First-principles data

| Formula | Symmetry | System | Theory | Result | experiment |
|---|---|---|---|---|---|
| 1T-HfS2 | P-3m1, #164 | - | HSE06 | calculated band gap Eg 1.86 eV | band gap = 2.01 eV (CdI2-type layered hexagonal, single crystal, 300 K, optical absorption) |
| Bi25FeO40 | P23 | (100) surface | r2SCAN+U | γ_surf 0.58 J m⁻² | - |
| C3O6N8 | P21212 | - | at 0 K, r2SCAN+rVV10 | maximum clamped Pockels coefficient r^S 3.69 pm/V; maximum clamped electro-optic figure of merit n³r 15.9 pm/V; maximum clamped electro-optic figure of merit n³r/ε (ε along the field) 4.50 pm/V | - |
| Hf5Sn3 intermetallic | P6_3/mcm, #193 | - | r2SCAN+rVV10, from the optical spectrum | intraband plasma energy ħω_p 2.68 eV | - |
| cesium lanthanum silver sulfide (CsLa2AgS4) | Cmcm, #63 | - | HSE06 | calculated band gap Eg 2.36 eV | - |
| Sb3Te | Cmcm | - | HSE06 with spin-orbit coupling | Eg (HSE06+SOC) 0.00 eV; HSE06 topological band gap 0.00 eV | - |
| Y4MgCu intermetallic | F-43m, #216 | (1 1 0)-oriented surface | r²SCAN | electron work function 3.27 eV | - |
| sodium manganese oxide (Na4Mn5O12) | C2/c, #15 | - | r²SCAN | bulk modulus 124 GPa | - |